First-principles data

| Formula | Space group | System | expt. | Method | Remark | Result |
|---|---|---|---|---|---|---|
| Mg2Zn5S4Se3 | R3m | - | - | HSE06 | - | theoretical VBM–CBM gap 2.78 eV |
| Au2NaK3As2 | Pm | 4 GPa | - | HSE06 | - | atomic volume 25.1 Å^3/atom |
| TaZrK2C6 | Fm-3m | - | - | LDA | - | ΔE_f 1.64 eV per atom |
| ScFe3B2 | P6/mmm | - | - | r2SCAN | - | net magnetization 0.78 μ_B/atom |
| Ir2PtCoGe2Si6 | Pm | biaxially strained by -3% in the (001) plane, cell otherwise fixed | - | r²SCAN+SOC | - | density of states within about 0.4 eV of the Fermi energy 0.246 states/eV per atom; strain energy per atom 34.02 meV per atom; average of the two in-plane principal stresses (tension taken as positive) -12.84 GPa |
| NbTaCr2C4 | P2/m | - | - | PBEsol | - | net magnetization 0.38 μ_B/atom |
| Sn2MgSrO6 | R3 | - | - | PBEsol | doubtful | harmonic average of the effective mass of holes over crystal directions 3.035 m_e |
| MnPt | P4/mmm | +2.25% uniaxial strain parallel to [100] | unstrained MnPt (P4/mmm): band gap 0 eV (metallic, no gap) | HISS | - | theoretical VBM–CBM gap 0.00 eV |